We ran DFT (r2SCAN) on CrMgRbCsH6 (space group P3m1) (spins ferromagnetic) and found that its volume is 16.8 Å³ per atom.
We ran optPBE-vdW on La3Se4 (space group R-3m) and found that its volume is 32.4 Å³ per atom. Measurements on La3Se4 (I-43d) find a volume of 26.45 Å³/atom (diffraction).
We ran DFT (r2SCAN) on ZnGaF5 (space group Immm) and found that its volume is 12.5 Å³ per atom.
When C24H20O4 (space group P21/c) is calculated with HISS, the theoretical smallest direct gap is 0.999 eV.
When ordered Hf3.5Ti0.5CN (space group Pmm2) is calculated with HSE12s, the density of states within about 0.4 eV of the Fermi level is 0.369 states/eV per atom.
When PdInSb4 (space group P4/mmm) is calculated with SevenNet-l3i5 (machine-learned potential) (remark: doubtful: it relaxed to a cell whose proportions differ from the given one's by over 8%; without LO-TO splitting), the highest zone-center phonon frequency is 129 cm⁻¹.
When Ni2PdCo3Fe6 (space group P4/mmm) is calculated with DFT (PBEsol), the elastic constant C13 is 199.9 GPa, the elastic constant C33 is 264.5 GPa, the elastic constant C44 is 118.6 GPa, the largest spin moment on one atom is 2.808 μB, the Poisson's ratio (Hill average) is 0.347 and the longitudinal speed of sound in a polycrystal is 5.732 km/s.
When ordered BaZnGe0.5Sn0.5 (space group P-6m2) is calculated with SevenNet-l3i5 (machine-learned potential), the bulk modulus is 36 GPa.
We ran r2SCAN+rVV10 on HfSnSSe3 (space group Pm) and found that its theoretical band gap is 0.00 eV.
We ran hybrid DFT (HSE06) on CuAu3Re (space group C2/c) (-1% biaxial strain in the (100) plane) and found that its net magnetic moment is 0.52 μB per atom.
We ran hybrid DFT (HSE06) on Zn5Be2S7 (space group R3m) (+1% biaxial strain in the (0001) plane) and found that its theoretical smallest direct gap is 3.683 eV, its hole mass (harmonic mean over directions) is 0.556 m_e, its energy relative to the unstrained cell is 1.826 meV/atom and its mean in-plane stress, positive in tension is 1.572 GPa.
When Zn4CuCaBaGe3 (space group P-4m2) (+1.5% biaxial strain in the (001) plane) is calculated with DFT (r2SCAN), the density of states within about 0.4 eV of the Fermi level is 0.318 states/eV per atom, the energy relative to the unstrained cell is 2.352 meV/atom and the mean in-plane stress, positive in tension is 1.188 GPa.
When GaIr3C (space group Pm-3m) is calculated with MACE-MPA-0 (machine-learned potential), the volume is 13.4 Å³ per atom.
We ran hybrid DFT (HSE06) on Ga2Y2Sc3N7 (space group R3m) (on the lattice of Sc3In2Ga2N7) and found that its theoretical smallest direct gap is 1.996 eV.
We ran DFT (r2SCAN) on Al4CoIr5 (space group P4/mmm) (remark: doubtful: it includes the strain energy of another functional's geometry) and found that its formation energy is -0.82 eV per atom.
We ran PET-OMat-S (machine-learned potential) on InCu3AuAg (space group P3m1) and found that its volume is 15.4 Å³ per atom.
When Ta8Ru3In (space group P4/mmm) is calculated with r2SCAN+SOC, the volume is 17.2 Å³ per atom.
We ran DFT (r2SCAN) on FeZrF6 (space group P4/mmm) (P4/mmm order with 33% unlike pairs) and found that its volume is 16.9 Å³ per atom.
When TlU2Se6 (space group Immm) is calculated with DFT (PBEsol), the density of states within about 0.2 eV of the Fermi level is 1.445 states/eV per atom, the spin polarisation near the Fermi level is 91.74 % and the largest spin moment on one atom is 1.688 μB.
We ran SOGGA11 on Ni4PdCoPt2Si4 (space group Amm2) (-0.5% biaxial strain in the (001) plane) and found that its density of states within about 0.4 eV of the Fermi level is 0.428 states/eV per atom, its energy relative to the unstrained cell is 0.647 meV/atom and its mean in-plane stress, positive in tension is -1.370 GPa.
We ran MACE-MPA-0+D3(BJ) (machine-learned potential) on CuH4WNTe4 (space group I-4) and found that its formation energy is -0.15 eV per atom.
We ran DFT (r2SCAN) on Sc4AgNi2Zn (space group R-3m) and found that its density is 5.616 g/cm³, its mean distance to the nearest neighbour is 2.775 Å, its lattice constant a is 4.609 Å, its lattice constant c is 22.68 Å and its mean distance from the Ag site to its 8 nearest neighbours is 2.846 Å.
We ran PBEsol+D3(BJ) on PbO2 (space group Fm-3m) and found that its density of states within about 0.2 eV of the Fermi level is 0.249 states/eV per atom and its mean Fermi velocity is 2.203 10⁵ m/s.
We ran PET-OMat-S (machine-learned potential) on CoPd5 (space group Cmmm) (at 2.5 GPa) and found that its volume is 14.5 Å³ per atom.
When Cu2CdSiS2Se2 (space group C2) is calculated with PBE0, the theoretical band gap is 2.56 eV.
When HgPb2STeSe (space group Cm) is calculated with rVV10 (remark: doubtful: it includes the strain energy of another functional's geometry), the formation energy is -0.31 eV per atom.
When TiCoNiAl (space group P4222) is calculated with DFT (PBEsol), the volume is 12.2 Å³ per atom.
We ran DFT (r2SCAN) on MgPbSrH6 (space group P3m1) and found that its hole mass (harmonic mean over directions) is 0.603 m_e, its shear modulus (Hill average) is 23.57 GPa, its Young's modulus (Hill average) is 57.24 GPa, its elastic constant C11 is 65.82 GPa and its elastic constant C12 is 13.38 GPa.
When C8H6O2 (space group P21/c) is calculated with optB88-vdW, the mean electron effective mass is 3.27 electron masses.
We ran DFT (PBEsol) on Fe2V (space group Fd-3m) (remark: doubtful) and found that its density of states within about 0.2 eV of the Fermi level is 1.280 states/eV per atom, its spin polarisation near the Fermi level is -0.27 %, its shear modulus (Hill average) is 123.4 GPa, its Young's modulus (Hill average) is 312.6 GPa, its elastic constant C11 is 362.8 GPa and its elastic constant C12 is 153.9 GPa.
We ran revTPSS on CO2 (space group P42/mnm) (at 0.5 GPa) (remark: doubtful) and found that its hole mass (harmonic mean over directions) is 3.277 m_e.
We ran MACE-MPA-0 (machine-learned potential) on NiRh4Sr2Sb3 (space group P-4m2) and found that its volume is 21.1 Å³ per atom.